DFT results

Compound, Space group, Case, lab value, Method, Remark, Result
thenardite (disodium sulfate), -, (001) in-plane biaxial strain of -1.5%, -, r2SCAN, -, electron band mass 0.53 mₑ
monoclinic ZnCdBi4Se8, No. 5, -, -, PET-MAD-S 1.6 (machine-learned potential), without LO-TO splitting, ω_max(Γ) 214 cm-1
orthorhombic K6SiTe, No. 47, -, -, PET-MAD-S 1.6 (machine-learned potential), -, lowest zone-centre optic mode frequency (negative when imaginary) -42.95 cm-1
ferroelectric lithium metaniobate, No. 161, -1% strain applied along the [1-100] axis, "unstrained LiNbO3 (R-3): highest zone-centre phonon 738 cm⁻¹ (powder, Raman scattering)", PBEsol, without LO-TO splitting, ω_max(Γ) 877 cm-1
Zr2GeO6, P-3m1, -, -, rigid-ion Morse (force field), without LO-TO splitting, ω_max(Γ) 756 cm-1
tetragonal TiWCr2C2, No. 99, -, -, vdW-DF-cx, -, density of states within about 0.2 eV of the Fermi energy 0.597 states/eV per atom
rhombohedral InScO3, No. 161, -, -, PBE, -, mass density 5.464 g/cm^3; mean nearest-neighbour distance 2.095 Å; cell parameter a 5.467 Å; c lattice constant 14.64 Å; avg. NN distance at the Sc site (6 neighbors) 2.152 Å
trigonal Mn2BiCl, No. 156, P = 6 GPa, -, AM05, -, magnetic moment 0.0 μ_B/atom
moissanite-6H (carborundum), -, (0001) in-plane biaxial strain of +1%, "unstrained SiC (6H, P63mc): static permittivity 10 (300 K)", PBE, -, static k value 11
orthorhombic Sc2GaAl2P5, No. 44, -, -, LDA, -, harmonic average of the effective mass of holes over crystal directions 0.505 mₑ
wurtzite gallium mononitride, -, -, volume 11.52 Å³/atom (diffraction), GFN1-xTB (tight binding), -, average volume per atom 13 Å3/atom
tetragonal ordered Hf0.5Zr0.5N, No. 123, "(001) plane strained biaxially by +1.6%, remaining dimensions unchanged", -, r2SCAN, -, lowest zone-centre optic mode frequency (negative when imaginary) 169.0 cm-1
hexagonal MnNBr, No. 187, P = 4 GPa, -, LDA+U, not the ground state, magnetic moment 1.3 μ_B/atom
Hg2MoO4, -, sheet, -, HSE06@PBE, -, theoretical min. direct gap 3.764 eV
trigonal Ga3Al3PAs5, No. 156, -, -, LDA, -, bulk modulus K 78 GPa
monoclinic InGaAl2Sb4, No. 6, -1.5% strain applied along the [001] axis, -, PBEsol, -, "total energy per atom referenced to zero strain 1.536 meV atom⁻¹; uniaxial stress (+ tensile, − compressive) -1.058 GPa"
monoclinic HfPtS4, No. 10, -, -, WC, -, electron band mass 0.43 mₑ
monoclinic In3B3P4As2, No. 8, -, -, PET-OMAD-S (machine-learned potential), -, formation energy 0.1 eV per atom
HfTaW4, F-43m, -, -, SevenNet-l3i5 (machine-learned potential), -, polycrystalline P-wave velocity 4.431 km/s; transverse elastic wave velocity in the polycrystal 1.984 km/s; Debye temperature from elastic constants 254.2 K
In5PAsSb3, R3m, -, -, PET-MAD-S 1.6 (machine-learned potential), -, lowest zone-centre optic mode frequency (negative when imaginary) 27.27 cm-1
monoclinic Ga4P2SbAs, No. 8, (001) in-plane biaxial strain of -1.2%, -, PBEsol, -, d_max from P to its first coordination shell 2.414 Å; strain perpendicular to the (001) plane 0.871 %
wurtzite zinc monoxide, -, -, "bulk modulus 142.6 GPa (wurtzite, x-ray diffraction under pressure)", PBE+D3, -, bulk modulus K 155 GPa
In2O, Pn-3m, -, -, r2SCAN, -, density of states within about 0.2 eV of the Fermi energy 0.411 states/eV per atom; second-order elastic constant C11 87.18 GPa; second-order elastic constant C12 49.33 GPa; second-order elastic constant C44 -6.66 GPa
WSSe, -, "2D sheet, in-plane ε_xx = ε_yy = -1%", -, PBE, -, total energy per atom referenced to zero strain 3.353 meV atom⁻¹; average in-plane stress (tensile positive) -1.658 N/m
monoclinic LaYCo4P4, No. 12, spin-restricted, -, r2SCAN+rVV10, doubtful: it includes the strain energy of another functional's geometry, E − E(FM start) 196.7 meV per Co atom
trigonal CdZnSSe, No. 156, +3.6% strain applied along the [0001] axis, -, PBE+D3(BJ), -, lowest zone-centre optic mode frequency (negative when imaginary) 46.00 cm-1
HfTi2IrSi4, Pm, +1.2% biaxial strain in the (001) plane, -, PBE, -, density of states within about 0.2 eV of the Fermi energy 0.503 states/eV per atom; total energy per atom referenced to zero strain 2.775 meV atom⁻¹; direction-averaged in-plane stress σ_ip (positive for tension) 2.502 GPa
hexagonal LiCNS, No. 186, -, -, PET-MAD-S 1.6 (machine-learned potential), -, lowest zone-centre optic mode frequency (negative when imaginary) 24.03 cm-1
orthorhombic Co2ZrO5, No. 63, -, -, r2SCAN, -, highest spin magnetic moment among all atomic sites 3.020 μ_B
zinc blende gallium monophosphide, No. 216, "under uniaxial strain of +2% in the [110] direction, other dimensions fixed", GaP (F-43m): band gap 2.25 eV (p-type), GW (G₀W₀@PBE), -, theoretical E_gap 2.0 eV
monoclinic CaMnO2, No. 12, -, -, LDA, doubtful, electron band mass 1.03 mₑ
trigonal Ti2W3CN4, No. 156, (0001) in-plane biaxial strain of -1%, -, PBEsol, -, cell parameter a 2.840 Å; c lattice constant 13.94 Å; mass density 12.20 g/cm^3; mean nearest-neighbour distance 2.130 Å; d_min(Ti–first shell) 2.107 Å; d_max from Ti to its first coordination shell 2.193 Å